## orthorhombic ZnGeN2 in Pna2_1
DFT (PBE) results
cell parameter a: 5.518 Å
length of lattice vector b: 6.500 Å
cell parameter along the c axis: 5.254 Å
mass density: 5.853 g/cm³
mean nearest-neighbour distance: 1.925 Å
measured: a = 5.45 Å (powder, neutron diffraction, on the paper's own axes)

## Al2SbAs in R3m, -2.4% biaxial strain in the (0001) plane
PET-OMat-S (machine-learned potential) results
atomic volume: 25.9 Å³ per atom

## TaNbP2 in Fmm2
rev-vdW-DF2 results
calculated E_gap: 0.00 eV

## Sr2TiSnO6 in I4/m, +1.5% uniaxial strain along [001]
WC results
remark: doubtful
directional harmonic mean hole mass ⟨1/mh*⟩⁻¹: 1.827 m_e

## titanium molybdenum sulfide (TiMo3S8) in P-6m2, under biaxial strain of -2% in the (0001) plane
rev-vdW-DF2 results
remark: doubtful: the average over energy may be far from the value at the Fermi level itself, and can even change the other way
density of states N(E) averaged over approximately EF ± 0.4 eV: 0.139 states/eV per atom

## CaFeO2 in P4/mmm
r2SCAN meta-GGA results
net magnetic moment μ: 0.90 μ_B/atom

## Ga2PSb in R3m, with the lattice vectors of In2PSb
DFT (PBEsol) results
calculated E_gap: 0.00 eV

## Li2SbNbO6 in Amm2
DFT (PBEsol) results
directional harmonic mean hole mass ⟨1/mh*⟩⁻¹: 2.507 m_e

## SiGe7 in P3m1
optB86b-vdW results
formation enthalpy: 0.02 eV/atom

## hafnium zirconium niobium oxide (HfZr2NbO8) in Pmm2, -1.5% [100] uniaxial strain
DFT (PBEsol) results
atomic volume: 10.7 Å³ per atom

## Pb2SnSeTe2 in Imm2, -0.8% biaxial strain in the (010) plane
CHGNet 0.3.0 (machine-learned potential) results
energy difference ΔE with respect to the unstrained lattice: 0.542 meV per atom
mean in-plane stress (negative in compression): -0.312 GPa

## WVS3Se in P3m1, +3% [11-20] uniaxial strain
r2SCAN meta-GGA results
net magnetic moment μ: 0.16 μ_B/atom

## neodymium manganese silicide (NdMn2Si2) in I4/mmm, uniaxial strain ∥ [001]: +2%, transverse dimensions constant
DFT (PBEsol) results
mean nearest-neighbour distance: 2.493 Å
minimum first-shell distance around Mn: 2.356 Å
d_max from Mn to its first coordination shell: 2.356 Å

## scandium cobalt boride (ScCo3B2) in P6/mmm, under biaxial strain of -0.75% in the (11-20) plane
DFT (PBE) results
density of states N(E) averaged over approximately EF ± 0.2 eV: 0.540 states/eV per atom
energy difference ΔE with respect to the unstrained lattice: 1.609 meV per atom
mean in-plane stress (negative in compression): -3.424 GPa

## SnGeSb4Te8 in Cm, +1% uniaxial strain along [001]
PBEsol0 results
remark: doubtful: the step to a band edge, which was taken from another method's bands, may not hold here
calculated E_gap: 1.16 eV

## TaSSe in R3m
PBE+D3(BJ) results
atomic volume: 20.3 Å³ per atom

## cobalt nickel oxide (CoNiO3) in R-3, under biaxial strain of -1.5% in the (0001) plane
CHGNet 0.3.0 (machine-learned potential) results
energy difference ΔE with respect to the unstrained lattice: 1.736 meV per atom
mean in-plane stress (negative in compression): -2.085 GPa

## hafnium zirconium oxide (HfZrO4) in Pc, under biaxial strain of -1.6% in the (001) plane
DFT (PBEsol) results
energy difference ΔE with respect to the unstrained lattice: 7.655 meV per atom
mean in-plane stress (negative in compression): -6.550 GPa

## HfSiO4 in F-43m, with the lattice vectors of TiSiO4
DFT (PBEsol) results
calculated E_gap: 5.06 eV
measured: unstrained HfSiO4 (amorphous): band gap = 6.0 eV

## SiGe in P3m1
MACE-MPA-0 (machine-learned potential) results
formation enthalpy: 0.01 eV/atom

## B2 YZn in Pm-3m, external pressure of 2 GPa
PBE+SOC results
calculated E_gap: 0.00 eV
measured: YZn (Pm-3m) at ambient pressure: band gap = 0 eV (a metal, no gap)

## bulk Janus 3R-MoSSe, under biaxial strain of -1% in the (0001) plane
PBE+D3(BJ) results
CBM effective mass: 0.52 m_e

## Zr3MoC4 in C2/m
DFT (PBE) results
density of states N(E) averaged over approximately EF ± 0.2 eV: 0.352 states/eV per atom

## Sc5In2GaN8 in Cm, +0.75% uniaxial strain along [100]
DFT (PBEsol) results
CBM effective mass: 0.42 m_e

## K2AgSbF6 in Fm-3m
DFT (PBEsol) results
atomic volume: 18.6 Å³ per atom

## TiO2-II
r2SCAN meta-GGA results
lowest ω_opt(Γ) (< 0 if imaginary): 147.7 cm⁻¹

## Ti4CN3 in C2/m, (010) plane strained biaxially by +2%, remaining dimensions unchanged
MACE-MPA-0 (machine-learned potential) results
energy difference ΔE with respect to the unstrained lattice: 14.83 meV per atom
mean in-plane stress (negative in compression): 11.71 GPa

## BaPbF2Cl2 in R-3m
SevenNet-0 (machine-learned potential) results
formation enthalpy: -2.34 eV/atom

## Ir-Co compound IrCo2 in P-3m1, (0001) plane strained biaxially by +1.6%, remaining dimensions unchanged
DFT-LDA results
density of states N(E) averaged over approximately EF ± 0.2 eV: 1.036 states/eV per atom
spin polarisation near the Fermi level: -17.36 %
largest local magnetic moment (spin contribution): 1.606 Bohr magnetons

## CdI2-type IrTe2, under biaxial strain of -0.75% in the (11-20) plane
r2SCAN meta-GGA results
density of states N(E) averaged over approximately EF ± 0.2 eV: 0.538 states/eV per atom
mean carrier speed at the Fermi energy: 6.091 10⁵ m/s

## platinum palladium nickel silicide (PtPd2NiSi4) in Pm, +2% [100] uniaxial strain
DFT (PBEsol) results
cell parameter a: 5.557 Å
length of lattice vector b: 3.440 Å
cell parameter along the c axis: 5.884 Å
mass density: 8.547 g/cm³
mean nearest-neighbour distance: 2.376 Å
minimum first-shell distance around Pd: 2.416 Å

## Zr2TiSiO8 in Cmmm
MACE-MPA-0 (machine-learned potential) results
remark: without LO-TO splitting
ω_max(Γ): 771 cm⁻¹